DFT results

Q: What does r2SCANh give for AgCuSiS3 (space group P21)?
A: The computed least direct gap is 2.66 eV, the density is 4.23 g/cm³ and the energy above competing phases is 11 meV/atom.

Q: What does HSE06 hybrid DFT give for Pr2Lu4O9 (space group Cm) (remark: 4f levels left out)?
A: The computed least direct gap is 5.02 eV.

Q: What does r2SCAN meta-GGA give for ordered Rb0.2Li0.8Br (space group I-4)?
A: The computed least direct gap is 5.18 eV.

Q: What does r2SCANh give for pyrite-type magnesium peroxide?
A: The computed least direct gap is 6.12 eV and the density is 3.34 g/cm³.
Experiment gives it a density of 3.3 g/cm³. Experiment gives MgO2 (Pa-3) an optical gap of 4.41 eV (nanostructure, UV-Vis absorption).

Q: What does r2SCANh give for LaBe2H7 (space group P41212)?
A: The computed least direct gap is 3.30 eV and the density is 3.40 g/cm³.

Task: estimate the r2SCAN+U result for NiPtCl6 (space group R-3).
Answer: computed least direct gap 1.35 eV

Q: What does rev-vdW-DF2 give for MoO2(OH) (space group Cmc21)?
A: The computed least direct gap is 0.28 eV.

Q: What does HSE06 hybrid DFT give for BaBiO3 (space group I4/m)?
A: The computed least direct gap is 1.85 eV.

Q: What does HSE06 hybrid DFT give for KSr2I4Br (space group I4/mcm)?
A: The computed least direct gap is 4.60 eV.

Task: estimate the HSE06 hybrid DFT result for RbNaO (space group Cmcm).
Answer: computed least direct gap 2.59 eV

Q: What does HSE06 hybrid DFT give for Ba2NBr (space group R-3m)?
A: The computed least direct gap is 1.91 eV.

Q: What does HSE06 hybrid DFT give for AgBi3S5 (space group C2/m)?
A: The computed least direct gap is 1.12 eV.
Measurements on it find a band gap of 0.6 eV (polycrystal, 295 K, diffuse reflectance absorption edge).

Q: What does HSE06 hybrid DFT give for CsInBr3 (space group P-3m1)?
A: The computed least direct gap is 3.48 eV.

Q: What does r2SCAN+U give for FePO4 (space group Cc)?
A: The computed least direct gap is 3.09 eV.

Task: estimate the HSE06 hybrid DFT result for Ba2SrI3Br3 (space group P-6).
Answer: computed least direct gap 4.51 eV

Q: What does HSE06 hybrid DFT give for CaPoF6 (space group P42/m)?
A: The computed least direct gap is 6.33 eV, the density is 5.27 g/cm³ and the energy above competing phases is 16 meV/atom.

Task: estimate the HSE06 hybrid DFT result for Si2O3(SO4) (space group I-4c2).
Answer: computed least direct gap 7.35 eV, density 2.05 g/cm³ and energy above competing phases 13 meV/atom

Q: What does HSE06 hybrid DFT give for LiCrPO4 (space group Pnma)?
A: The computed least direct gap is 3.77 eV and the density is 3.42 g/cm³.

Task: estimate the HSE06 hybrid DFT result for Cu3PaS4 (space group P-43m).
Answer: computed least direct gap 1.56 eV

Task: estimate the HSE06 hybrid DFT result for CaMoN2 (space group P63/mmc).
Answer: computed least direct gap 1.72 eV

Task: estimate the HSE06 hybrid DFT result for Cs3Mg2F7 (space group I4/mmm).
Answer: computed least direct gap 8.73 eV

Q: What does HSE06 hybrid DFT give for Na6MgF8 (space group Fm-3m)?
A: The computed least direct gap is 8.74 eV.

Task: estimate the HSE06 hybrid DFT result for BaPbF6 (barium hexafluoroplumbate) (space group R-3m).
Answer: computed least direct gap 5.52 eV and density 5.88 g/cm³

Q: What does HSE06 hybrid DFT give for Li8Sb2O9 (space group P-1)?
A: The computed least direct gap is 4.83 eV.

Task: estimate the HSE06 hybrid DFT result for BaNiF6 (barium hexafluoronickelate(IV)) (space group R-3).
Answer: computed least direct gap 4.34 eV

Task: estimate the HSE06 hybrid DFT result for NaMnMoN3 (space group Cc).
Answer: computed least direct gap 2.64 eV and density 4.19 g/cm³

Q: What does DFT (PBE) give for Li3GdBr6 (space group C2/m)?
A: The computed least direct gap is 2.23 eV.

Q: What does r2SCAN meta-GGA give for Ir2SbAsTe2 (space group P21)?
A: The computed least direct gap is 1.26 eV.

Task: estimate the r2SCAN meta-GGA result for ClF5 (chlorine pentafluoride) (space group I4).
Answer: computed least direct gap 4.17 eV

Task: estimate the HSE06 hybrid DFT result for double perovskite K2LiAlH6.
Answer: computed least direct gap 4.03 eV

Task: estimate the HSE06 hybrid DFT result for Mg5TeO6(TeO3)2 (space group R3).
Answer: computed least direct gap 4.90 eV

Task: estimate the HSE06 hybrid DFT result for magnesium scandium selenide spinel.
Answer: computed least direct gap 2.02 eV
Experimentally, it has a band gap of 2.3 eV (powder, optical absorption).